Compound, Space group, lab value, Theory, Compression modulus [GPa]
zinc-blende gallium arsenide, F-43m, "bulk modulus 74.8 GPa (single crystal, 300 K, from single-crystal elastic constants)", "PET-MAD, Reuss's bound at 300 K, on a structure that the potential relaxed and DFT didn't", 61
chromium germanium carbide MAX phase, -, bulk modulus 165 GPa (sound velocities), rVV10, 176
potassium magnesium carbonate (K2Mg(CO3)2), R-3m, "bulk modulus 57 GPa (single crystal, synchrotron single-crystal XRD in a diamond-anvil cell)", DFT-PBE, 49
α-beryllium hydride, -, -, rev-vdW-DF2, 26
bixbyite indium oxide, Ia-3, bulk modulus 178.9 GPa (cubic), DFT-PBEsol, 159
cobalt monophosphide (CoP), Pnma, -, "PET-OMat, Reuss's bound at 300 K, on a structure that the potential relaxed and DFT didn't", 178
YAB (YAl3(BO3)4), R32, -, "rVV10, Reuss's bound, as under hydrostatic pressure", 180
ilmenite FeTiO3, R-3, "bulk modulus 170 GPa (ilmenite, 298 K)", "r2SCAN+rVV10, under hydrostatic pressure", 208
γ-titanium aluminide, P4/mmm, "TiAl (γ, P4/mmm): bulk modulus 110 GPa (298 K)", r2SCAN+rVV10, 117
perovskite potassium tantalate, -, bulk modulus 230 GPa, DFT-HSE06, 212
CuCrO2, R-3m, "bulk modulus 156 GPa (delafossite, rhombohedral, powder, high-pressure XRD)", RPBE, 139
rhodochrosite (manganese carbonate), R-3c, "bulk modulus 107 GPa (calcite structure, powder, 300 K, high-pressure energy-dispersive XRD)", DFT (LDA), 119
rock-salt LiBr, Fm-3m, "bulk modulus 23.8 GPa (NaCl structure, 298 K, adiabatic)", vdW-DF-cx, 28
GdAl2, Fd-3m, bulk modulus 75.3 GPa, r2SCAN0, 83
cubic perovskite europium titanate, -, "bulk modulus 180.9 GPa (cubic perovskite, powder, 300 K, high-pressure x-ray diffraction)", r2SCAN+rVV10, 201
lithium gadolinium fluoride (LiGdF4), I41/a, bulk modulus 76 GPa (Birch-Murnaghan fit), HSEsol, 85
hcp Ru, P63/mmc, bulk modulus 320.8 GPa (300 K), HSE06+D3, 398
B2 ruthenium aluminide, Pm-3m, "bulk modulus 208 GPa (polycrystal, experimental column of Table 8)", DFT-r2SCAN, 223
CrVO4-type indium vanadate, -, bulk modulus 69 GPa (CrVO4-type), "vdW-DF-cx, Reuss's bound, as under hydrostatic pressure", 74
lanthanum calcium oxyborate (Ca4LaO(BO3)3), Cm, -, rVV10, 100
rock-salt sodium iodide, -, "bulk modulus 14.91 GPa (rocksalt, 298 K, isothermal, from compiled elastic constants)", HSE06+D3, 21
LaRu4P12, Im-3, "bulk modulus 172 GPa (powder, high-pressure synchrotron XRD)", HSE06+D3, 202
pyrite-type platinum diarsenide, -, "bulk modulus 224 GPa (cubic pyrite, powder, synchrotron X-ray diffraction in diamond anvil cell)", RPBE, 127
skutterudite CeFe4P12, -, "bulk modulus 162 GPa (filled skutterudite, high-pressure X-ray diffraction)", vdW-DF3-opt2, 164